Simulation summary

HSE06 predicts that tetragonal SnCu2MgTe4 (I-42m) has a calculated VBM–CBM gap of 0.90 eV.

LDA predicts that Pd4Sn (Cmmm) has a density of states within about 0.2 eV of the Fermi energy of 0.524 states/eV per atom.

PBEsol predicts that LuCu2O4 (I41/a) has an atomic volume of 10.4 Å3/atom.

HSE06 gives monoclinic Ga2Lu2P2SbAs (P2) a calculated VBM–CBM gap of 0.00 eV.

PBEsol gives tetragonal MoNb4 (I4/m) a frequency of the lowest Γ-point optical mode (negative values denote imaginary frequencies) of 167.8 cm-1, a phonon resistivity ρph perpendicular to c at T = 300 K of 15.01 uOhm cm, a c-axis electron-phonon resistivity at 300 K of 11.95 uOhm cm, an EPC constant λ of 0.825 and a mean free path of electrons at 300 K of 4.499 nm.

PBEsol gives LaScIn2N4 (C2/m) an atomic volume of 13.6 Å3/atom.

PET-OMat-S (machine-learned potential) predicts that Ge3Si3C2 (Pmm2) (remark: without LO-TO splitting) has a highest optical phonon frequency at Γ of 594 cm-1.

r2SCAN gives monoclinic Zn3Mg3S2Te3Se (Cm) a crystallographic density Dx of 4.169 g/cm3, a ⟨dNN⟩ of 2.501 Å, a lattice constant a of 18.24 Å, a lattice parameter b of 4.208 Å, a c-axis length of 8.484 Å and an angle between the a and c axes of the conventional cell of 103.5 degrees.

r2SCAN predicts that tetragonal Nb4Al (I4/m) (remark: without LO-TO splitting) has a highest optical phonon frequency at Γ of 278 cm-1.

LDA gives rhombohedral ZrBi2BaO6 (R-3) (at 3 GPa) a calculated VBM–CBM gap of 2.36 eV.

HSE06 gives rhombohedral HfMgN2 (R-3m) (at the lattice parameters of MgTiN2) a calculated VBM–CBM gap of 1.68 eV.

In the lab, RuSi (P213) shows a band gap of 0.31 eV (activated resistivity). TM predicts that RuSi (P4/nmm) has a calculated VBM–CBM gap of 0.00 eV.

PBEsol gives rhombohedral GaCuCaBa (R3m) an atomic volume of 31.0 Å3/atom.

r2SCAN gives hexagonal Ga2Rb2SiGe (P-6m2) (ε_biax = +3% in the (0001) plane) an elastic strain energy of 19.34 meV atom⁻¹ and a mean in-plane normal stress in the tension-positive convention of 3.250 GPa.

r²SCAN+D3(BJ) predicts that tetragonal AgNaBeSiSe4 (I-4) (-2.4% [110] uniaxial strain) has a calculated VBM–CBM gap of 2.06 eV.

PET-OMAD-S (machine-learned potential) gives monoclinic Ge3P2As (C2/m) a ΔHf of -0.01 eV atom⁻¹.

r2SCAN gives monoclinic InK2CsCl4 (P2/m) (at the lattice parameters of RbK2InCl4) a calculated Eg^dir of 3.815 eV.

PBEsol gives Ga3BP3Bi (Amm2) (remark: without LO-TO splitting) a highest optical phonon frequency at Γ of 636 cm-1.

HSE06 predicts that cubic Ru3VB (Pm-3m) has a calculated VBM–CBM gap of 0.00 eV.

r²SCAN+SOC predicts that tetragonal Ga2ZnAu3 (P4/mmm) has a density of states within about 0.2 eV of the Fermi energy of 0.261 states/eV per atom.

LDA gives monoclinic ordered Sn0.5Ge0.5 (Cm) an atomic volume of 27.2 Å3/atom.

PET-OMAD-S+D3(BJ) (machine-learned potential) predicts that rhombohedral Ga5InBAs7 (R3m) ([0001] axis strained by +3%, remaining dimensions unchanged) has a frequency of the lowest Γ-point optical mode (negative values denote imaginary frequencies) of 28.13 cm-1.

HSE06 gives tetragonal AlCuHf (P4/nmm) an atomic volume of 16.9 Å3/atom.

PET-MAD-S 1.6 (machine-learned potential) predicts that monoclinic AlGaIn2Sb4 (Pm) has an atomic volume of 32.1 Å3/atom.

PBEsol gives monoclinic CdZn2HgTe4 (Pm) a longitudinal acoustic velocity (polycrystalline average) of 3.301 km s⁻¹, a shear sound speed (polycrystalline) of 1.692 km s⁻¹ and a Debye temperature from elastic constants of 179.8 K.

PET-MAD-S 1.6 (machine-learned potential) predicts that orthorhombic SnAg2SeTe2 (Cmc21) (remark: without LO-TO splitting) has a highest optical phonon frequency at Γ of 191 cm-1.

HSE06 predicts that orthorhombic PtCuCo2W2Ti2 (Fmmm) has a ΔHf of 0.09 eV atom⁻¹.

LDA predicts that anti-CdI2-type Ti2O (P-3m1) (+2% [1-100] uniaxial strain) has an atomic volume of 11.7 Å3/atom.

LDA predicts that hexagonal Ag3Mg (P63/mmc) has a density of states within about 0.2 eV of the Fermi energy of 0.265 states/eV per atom.

MACE-MPA-0 (machine-learned potential) predicts that RbK2TaSe4 (I-42m) has a highest zone-center phonon frequency of the computed cell of 262.2 cm-1.

PBEsol+SOC gives monoclinic Bi2AsSeS (C2/m) (remark: doubtful: it includes the strain energy of another functional's geometry) a mixing enthalpy with respect to C2/m Bi2AsS2 and C2/m Bi2AsSe2 of 0.208 meV atom⁻¹.

In the lab, Ta2O5 (phase not stated) at ambient pressure shows a band gap of 3.9 eV. HSE06 gives B-Ta2O5 (at 3 GPa) a calculated VBM–CBM gap of 4.80 eV.